{"compound": "Ge5HfN8", "space_group": "Pm", "method": "HSEsol", "theoretical E_g^dir [eV]": 2.742}
{"compound": "gamma-GaSe", "space_group": "R3m", "system": "-1.2% biaxial strain in the (0001) plane", "method": "PET-OMAD-S+D3(BJ) (machine-learned potential)", "strain energy E_s [meV per atom]": 2.615, "mean biaxial stress (tension positive) [GPa]": -1.539}
{"compound": "SnTi3C2Ge2", "space_group": "P3m1", "method": "SCAN", "remark": "doubtful: it includes the strain energy of another functional's geometry", "E_form [eV/atom]": 0.2}
{"compound": "InSbSeTe2", "system": "sheet, on the lattice of BiSbSeTe2", "method": "hybrid DFT (HSE06)", "ionization energy [eV]": 5.8}
{"compound": "ottemannite tin sesquisulfide", "system": "(010)-plane biaxial strain: +3%, cell clamped out of plane", "method": "DFT (LDA)", "remark": "doubtful", "m_e* [m_0]": 0.68}
{"compound": "MgZnSc4O8", "space_group": "F-43m", "method": "DFT-PBE", "hole effective mass (harmonic mean over directions) [m_0]": 1.082}
{"compound": "Al2Co", "space_group": "No. 164", "system": "external pressure of 4 GPa", "method": "MACE-MPA-0 (machine-learned potential)", "cell volume per atom [Å³/atom]": 13}
{"compound": "orthorhombic barium titanate", "system": "+1.5% (010) biaxial strain", "measured": "unstrained BaTiO3 (tetragonal, P4mm): smallest direct gap 3.05 eV (single crystal, 298 K, from k^2 extrapolation, optical absorption edge)", "method": "GW (G0W0 from PBE)", "theoretical E_g^dir [eV]": 3.999}
{"compound": "MgCdSTe", "space_group": "R3m", "system": "-1% biaxial strain in the (11-20) plane", "method": "DFT-PBE", "remark": "doubtful", "ε_∞ (isotropic average)": 6.290, "zero-frequency electronic refractive index (directional average)": 2.508}
{"compound": "O3S3W2", "space_group": "No. 35", "method": "DFT-PBE", "remark": "doubtful: it includes the strain energy of another functional's geometry", "E_form [eV/atom]": -1.1}
{"compound": "C4GeSi5", "space_group": "No. 156", "system": "external pressure of 8 GPa", "method": "DFT-PBEsol", "near-Fermi-level density of states (DOS, window half-width ≈ 0.2 eV) [states/eV per atom]": 0.170}
{"compound": "Cl3RbV", "space_group": "No. 194", "measured": "ordered moment 2.3 μB (for V, extrapolated to 0 K)", "method": "DFT (r2SCAN)", "maximum local spin moment [Bohr magnetons]": 2.508}
{"compound": "Al2CuRh", "space_group": "No. 10", "method": "MACE-MPA-0 (machine-learned potential)", "remark": "without LO-TO splitting", "highest Γ-point phonon frequency [cm⁻¹]": 313}
{"compound": "CdTe2Zn", "space_group": "No. 115", "system": "uniaxially strained by -1.5% along [100]", "method": "bond-order (force field)", "minimum optical phonon frequency ω_min at the Γ point (imaginary modes negative) [cm⁻¹]": 88.30}
{"compound": "CoTe2Zn", "space_group": "No. 160", "method": "DFT-PBEsol", "cell volume per atom [Å³/atom]": 25}
{"compound": "spinel cadmium chromium sulfide", "space_group": "No. 227", "system": "+1% (001) biaxial strain", "measured": "unstrained CdCr2S4 (Fd-3m): volume 19.05 Å³/atom (diffraction)", "method": "PET-OMat-S (machine-learned potential)", "cell volume per atom [Å³/atom]": 20}